Computed values

Al₃Nb₃N₈ (space group P-6), external pressure of 15 GPa by PET-OMAD-S (machine-learned potential) → volume 12.6 Å³ per atom
Co₃Pd (space group R-3m) by PET-OMat-S (machine-learned potential) → formation energy 0.08 eV per atom
VNbC₂ (space group P-6m2), (0001) plane strained biaxially by -4.5%, remaining dimensions unchanged by MACE-MPA-0 (machine-learned potential) → energy relative to the unstrained cell 104.4 meV/atom, mean in-plane stress, positive in tension -39.69 GPa
Zr2HfTaGe4 (space group Pmmm), +1% biaxial strain in the (010) plane by RPBE → density of states within about 0.2 eV of the Fermi level 0.467 states/eV per atom
Ga2Al3As4Sb (space group R3m) by GFN1-xTB (tight binding) → volume 23.4 Å³ per atom
BaSrHfTiO₆ (space group Pmm2), (001)-plane biaxial strain: -3% by DFT-LDA → lattice constant a 5.457 Å, lattice constant b 5.461 Å, lattice constant c 4.177 Å, density 7.301 g/cm³, mean distance to the nearest neighbour 2.055 Å, shortest distance from Hf to its first shell of neighbours 1.997 Å
Fe₂PCl (space group P4mm), +1% [110] uniaxial strain by rev-vdW-DF2 → mean transverse strain -0.186 %
CoNi2GeAl2 (space group P4mm), -2.4% uniaxial strain along [110] by DFT (PBE) → lattice constant a 2.873 Å, lattice constant c 8.817 Å, density 6.913 g/cm³, mean distance to the nearest neighbour 2.471 Å, shortest distance from Ni to its first shell of neighbours 2.479 Å, longest distance from Ni to its first shell of neighbours 2.973 Å
WP₂ (tungsten diphosphide) (space group C2/m), (001)-plane biaxial strain: -1.5% by WC → density of states within about 0.2 eV of the Fermi level 0.259 states/eV per atom
Ti2HfCN2 (space group P3m1), +2% biaxial strain in the (0001) plane, other dimensions held by SevenNet-l3i5 (machine-learned potential) → energy relative to the unstrained cell 15.65 meV/atom, mean in-plane stress, positive in tension 11.41 GPa
ordered In₀.₂₅Ga₀.₇₅S (space group P3m1) by PET-OMat-S+D3(BJ) (machine-learned potential) → lowest optical phonon at the zone centre (negative if imaginary) 24.43 cm⁻¹
ordered Ge₀.₅Sn₀.₅O (space group P4mm) by DFT-LDA → volume 14.6 Å³ per atom
Ge₆SSe₂Te₃ (space group C2), (001) plane strained biaxially by +1%, remaining dimensions unchanged by optB88-vdW → calculated band gap 0.20 eV
AgF₂ (argentic fluoride) (space group P4₂/mnm) by revPBE (remark: doubtful: it includes the strain energy of another functional's geometry) → energy relative to the P21/c structure 23.55 meV/atom
WSSe (space group R3m) by PBE+D3(BJ) → electron effective mass 0.52 electron masses
BaSnS3 (space group P63/mmc) by r2SCAN meta-GGA → calculated smallest direct gap 0.841 eV
LaInAs (space group I4₁md) by DFT (PBE) → volume 28.2 Å³ per atom
Sn₂Al (space group I4/mmm), -3% [110] uniaxial strain by DFT (PBE) → mean transverse strain 1.814 %
CdSiS₂ (space group P-6m2) by DFT-LDA (remark: without LO-TO splitting) → highest zone-center phonon 426 cm⁻¹
Mg₂CdO₃ (space group Immm), (001)-plane biaxial strain: -3% by PET-OMat-S+D3(BJ) (machine-learned potential) → energy relative to the unstrained cell 19.05 meV/atom, mean in-plane stress, positive in tension -9.756 GPa
h-boron nitride by DFT-LDA → volume 8.8 Å³ per atom; vs experiment: volume = 9.04 Å³/atom (diffraction)
Ge₃Si₁₁ (space group Imm2), +3% [100] uniaxial strain by GFN1-xTB (tight binding) → volume 22.8 Å³ per atom
PdNi₃Si₂ (space group P-3m1), external pressure of 4.5 GPa by DFT (PBE) → volume 11.7 Å³ per atom
Ga₂AlAsSb₂ (space group Imm2), (001)-plane biaxial strain: -3% by PBE0@PBE → calculated band gap 1.57 eV
Pt2Mo-type VNi₂, +4.5% [100] uniaxial strain by DFT (PBEsol) → longest distance from V to its first shell of neighbours 2.610 Å, mean transverse strain -1.594 %
RbH₂PO₄ (rubidium dihydrogen orthophosphate) (space group I-42d) by MACE-MPA-0 (machine-learned potential) → formation energy -2.01 eV per atom; vs experiment: formation enthalpy = -1569.7 kJ/mol (298 K)
SnGeTe2 (space group P4/mmm) by AM05 → formation energy -0.15 eV per atom
ordered Sn₀.₇₅Ge₀.₂₅O₂ (space group C2/m), (001) plane strained biaxially by +3%, remaining dimensions unchanged by rigid-ion Morse (force field) → energy relative to the unstrained cell 31.27 meV/atom, mean in-plane stress, positive in tension 13.83 GPa
WO2 (space group P21/c) by r2SCAN meta-GGA (remark: doubtful: it includes the strain energy of another functional's geometry) → formation energy -1.79 eV per atom; vs experiment: formation enthalpy = -570 kJ/mol (298 K)
BaSnHf₂O₆ (space group Pmm2) by RPBE → calculated smallest direct gap 3.302 eV
Ag2TiWO6 (space group R3), at 6 GPa by DFT (PBEsol) → volume 12.0 Å³ per atom
Cu₂GaAlSe₄ (space group I-4) by PBEsol+D3 → volume 21.4 Å³ per atom